First-principles data

## scheelite-type MoCaO4 in I4_1/a, (100) plane strained biaxially by +1.6%, remaining dimensions unchanged
HSE06 results
calculated minimum direct band gap: 5.056 eV
directionally averaged hole effective mass (harmonic mean): 2.213 m_e
strain energy E_s: 3.063 meV per atom
mean in-plane stress σ_∥ (positive = tensile): 2.628 GPa
observed: unstrained MoCaO4 (tetragonal scheelite, I41/a): band gap = 3.79 eV (powder, UV-vis diffuse reflectance)

## NbGaBa2O6 in P4/mmm, [100] axis strained by -2.4%, remaining dimensions unchanged
GW (G0W0@PBEsol) results
calculated minimum direct band gap: 2.737 eV